Computed values

[hybrid DFT (HSE06)] orthorhombic NiB (Pnma): theoretical energy band gap = 0.00 eV [lab value: NiB (Cmcm): band gap = 0 eV (metallic, no gap)]
[hybrid DFT (HSE06)] tetragonal AuLi2NaI4 (I-42m), cell parameters taken from NaLi2AgI4: theoretical energy band gap = 3.46 eV
[M06-SX] K2FeGeTe4 (I-42m): net magnetic moment μ = 0.50 μB per atom
[optB86b-vdW] K2TeBr4I2 (C2/m) (remark: doubtful: it includes the strain energy of another functional's geometry): ΔEf = -1.24 eV/atom
[r²SCAN+rVV10] trigonal SnTiS3Te (P3m1): ΔEf = -0.86 eV/atom
[vdW-DF3-opt2] hexagonal Sn2Ba (P63/mmc) (remark: doubtful: it includes the strain energy of another functional's geometry): ΔEf = -0.61 eV/atom
[HLE16] monoclinic Sb2OSe2 (C2/m) (remark: doubtful): harmonic average of the effective mass of holes over crystal directions = 1.032 m_0
[DFT (PBEsol)] monoclinic Pt2In2Hf (C2/m): DOS near EF (about ±0.4 eV) = 0.357 states/eV per atom, frequency of the highest optical mode at Γ in the computed cell = 185.3 cm⁻¹, energy relative to the composition-weighted average of Hf3Pt2 and In3Pt2 in their P-3m1 forms = -100.1 meV per atom
[hybrid DFT (HSE06)] BaAlSiF (P4/nmm): C44 = 31.32 GPa, ν (Hill average) = 0.268, longitudinal sound speed in the polycrystalline material = 4.779 km/s, shear sound speed (polycrystalline) = 2.689 km/s, elastic Debye temperature θD = 318.9 K
[DFT (r2SCAN)] rhombohedral YInSc3N5 (R3m) (remark: without LO-TO splitting): highest phonon wavenumber at q = 0 (without LO–TO splitting) = 638 cm⁻¹
[DFT (r2SCAN)] InHgBi2As2 (Pm): DOS near EF (about ±0.2 eV) = 0.403 states/eV per atom
[DFT (r2SCAN)] rhombohedral NaNCO (R3m), P = 10 GPa: volume per atom = 11.2 Å³ per atom [lab value: NaNCO (R3m) at ambient pressure: volume = 13.93 Å³/atom (diffraction)]
[rMS-RPBEl] Sr2BeAs2 (Cmc21): volume per atom = 27.6 Å³ per atom
[DFT (PBEsol)] tetragonal Cu4S3O (I-42m), P = 2.5 GPa: DOS near EF (about ±0.2 eV) = 0.409 states/eV per atom
[DFT (r2SCAN)] tetragonal AuZr2Mg (P4mm): basal-plane resistivity due to electron-phonon scattering at 300 K = 21.88 micro-ohm cm, c-axis ρe-ph at 300 K = 22.59 micro-ohm cm, EPC constant λ = 0.295, mean free path of electrons at 300 K = 9.946 nm
[SCAN0] monoclinic SiSe2 (C2/c): theoretical energy band gap = 3.61 eV [lab value: SiSe2 (phase not stated): band gap = 2.4 eV]
[DFT (r2SCAN)] hexagonal PdSrSb (P-6m2), uniaxial strain ∥ [1-100]: +3%, transverse dimensions constant (remark: doubtful): strain energy = 9.117 meV per atom
[HSE06+D3(BJ)] SrH2SeS (P3m1): theoretical energy band gap = 4.01 eV
[hybrid DFT (HSE06)] LiSr2AuO4 (P4/mmm): lowest q = 0 optical phonon frequency ν_opt (minus sign if imaginary) = 96.19 cm⁻¹
[DFT (r2SCAN)] Cu2ScAlCl8 (C2) (remark: doubtful): harmonic average of the effective mass of holes over crystal directions = 7.315 m_0
[DFT (PBEsol)] monoclinic Lu2C3N6 (C2/m): electron band mass = 0.76 m_0
[DFT (r2SCAN)] Ga3Al2N4Sb (R3m) (remark: without LO-TO splitting): highest phonon wavenumber at q = 0 (without LO–TO splitting) = 791 cm⁻¹
[DFT (PBEsol)] hexagonal Ni2CaSi (P63/mmc): ΔEf = -0.56 eV/atom
[rev-vdW-DF2] tetragonal InMgBr2Cl (P4/mmm): volume per atom = 27.7 Å³ per atom
[DFT (r2SCAN)] tetragonal CuAg (I41/amd): DOS near EF (about ±0.2 eV) = 0.270 states/eV per atom, mean Fermi velocity ⟨vF⟩ = 12.68 10⁵ m/s, directionally averaged bare plasma frequency = 9.246 eV, ab-plane unscreened plasma frequency = 9.234 eV, ωp ∥ c = 9.271 eV, directionally averaged resistivity–mean free path product = 7.574 10⁻¹⁶ Ω m²
[DFT (r2SCAN)] tetragonal ordered AlP0.75As0.25 (P-4m2), under biaxial strain of -1% in the (001) plane: cell length a = 3.866 angstrom, length of lattice vector c = 11.15 angstrom, mass per unit volume = 2.748 g/cm³, mean distance to the closest neighbouring atom = 2.376 angstrom, d_min(P–first shell) = 2.369 angstrom, longest P–neighbour distance in the first coordination sphere = 2.370 angstrom
[DFT (PBEsol)] orthorhombic CdCuCsS2 (Cmme): ΔEf = -0.73 eV/atom
[r²SCAN-L] triclinic GaAuTe2 (P1) (remark: doubtful: it relaxed to a cell whose proportions differ from the given one's by over 8%): volume per atom = 31.4 Å³ per atom
[HISS] 1T-TiTe2 (P-3m1), sheared by +4.5% between the [1-100] and [11-20] axes: DOS near EF (about ±0.2 eV) = 0.248 states/eV per atom, mean Fermi velocity ⟨vF⟩ = 4.377 10⁵ m/s
[PET-OMat-S (machine-learned potential)] cubic AuGeSb (P213): G_Hill = 17.98 GPa, Young's modulus (Voigt–Reuss–Hill average) = 49.75 GPa, C11 = 102.4 GPa, C12 = 55.60 GPa, C44 = 15.07 GPa, ν (Hill average) = 0.384
[DD-PBE0+SOC] rhombohedral Zn3Be2Se3Te2 (R3m): theoretical direct band gap = 1.445 eV
[rev-vdW-DF2] orthorhombic IrTa (Pnma): volume per atom = 16.2 Å³ per atom [lab value: IrTa (Pmma): volume = 15.47 Å³/atom (diffraction)]